{"compound": "tetragonal WPt5", "space_group": "P4/mmm", "system": "under 16 GPa", "method": "DFT-r2SCAN", "mean density of states in a window of roughly ±0.2 eV centred on E_F [states/eV per atom]": 1.064}
{"compound": "tetragonal V7Rh", "space_group": "I4/mmm", "system": "under biaxial strain of -2% in the (001) plane", "method": "DFT (LDA)", "remark": "doubtful: the average over energy may be far from the value at the Fermi level itself, and can even change the other way", "mean density of states in a window of roughly ±0.2 eV centred on E_F [states/eV per atom]": 0.853}
{"compound": "3R-silver indium oxide", "system": "[11-20], [0001] shear strain component = +3.6%", "experiment": "unstrained AgInO2 (3-layer polytype, R-3m): smallest direct gap 3.0 eV (powder, diffuse reflectance)", "method": "mBEEF", "theoretical minimum vertical band gap [eV]": 1.573}
{"compound": "rhombohedral Li2ReO3", "space_group": "R-3c", "method": "DFT (LDA)", "remark": "not the ground state", "magnetic moment [μB/atom]": 0.00}
{"compound": "triclinic C12H18Cd2Cl4N6Se2", "space_group": "P-1", "method": "r2SCAN+D3(BJ)", "formation energy per atom [eV per atom]": -0.27}
{"compound": "orthorhombic HfZrCdC", "space_group": "Amm2", "system": "[100], [010] shear strain component = +3.38%", "method": "DFT-r2SCAN", "theoretical band-gap energy [eV]": 0.00}
{"compound": "monoclinic FeSeO", "space_group": "P2_1/c", "system": "under 10 GPa", "method": "DFT-HSE06", "unit-cell parameter a [Å]": 5.236, "length of lattice vector b [Å]": 5.132, "c lattice constant [Å]": 5.251, "crystal density [g/cm³]": 7.313, "average nearest-neighbor distance ⟨d_NN⟩ [Å]": 1.891, "shortest O nearest-neighbour distance [Å]": 1.835}
{"compound": "monoclinic ordered CaSi0.25Ge0.75", "space_group": "Cm", "system": "cell parameters taken from Sr4SiGe3", "method": "DFT-PBEsol", "θ_D^el [K]": 303.2}
{"compound": "GaAlSe2", "space_group": "P-6m2", "system": "-3% biaxial strain in the (0001) plane, other dimensions held", "method": "r2SCAN+D3(BJ)", "hole effective mass (harmonic mean over directions) [m_e]": 0.406, "median optical transition energy [eV]": 5.535, "strain energy per atom [meV/atom]": 19.75, "avg. in-plane stress (+ = tension) [GPa]": -4.454}
{"compound": "rhombohedral CSi5", "space_group": "R32", "system": "+1% (0001) biaxial strain, out-of-plane dimension fixed", "method": "PBEsol0", "theoretical band-gap energy [eV]": 1.46}
{"compound": "HgB2C8N8", "space_group": "P-3m1", "system": "at 0.5 GPa", "method": "HSE06+D3", "theoretical band-gap energy [eV]": 6.40}
{"compound": "tetragonal CsKNa2Mg4As4", "space_group": "I4mm", "method": "DFT-r2SCAN", "formation energy per atom [eV per atom]": -0.78}
{"compound": "Ca2Co2CuO5", "space_group": "Amm2", "system": "+1% biaxial strain in the (001) plane", "method": "DFT-PBEsol", "remark": "doubtful", "mean density of states in a window of roughly ±0.2 eV centred on E_F [states/eV per atom]": 0.714, "spin polarization near the Fermi level [%]": -57.66, "strain energy per atom [meV/atom]": 1.125, "avg. in-plane stress (+ = tension) [GPa]": 1.398}
{"compound": "orthorhombic Mg2Zn5O7", "space_group": "Imm2", "system": "Imm2-ordered, unlike-pair fraction 29%", "method": "vdW-DF", "theoretical minimum vertical band gap [eV]": 1.412}
{"compound": "fcc Ar", "space_group": "Fm-3m", "system": "at 8 GPa", "experiment": "Ar (Fm-3m) at ambient pressure: band gap 14.16 eV (limit of the j=3/2 exciton series)", "method": "r2SCAN+D3(BJ)", "theoretical minimum vertical band gap [eV]": 10.58}
{"compound": "orthorhombic Fe2PtNi9", "space_group": "Cmmm", "system": "+3% uniaxial strain parallel to [001]", "method": "DFT-PBEsol", "V/N [Å³ per atom]": 11.1}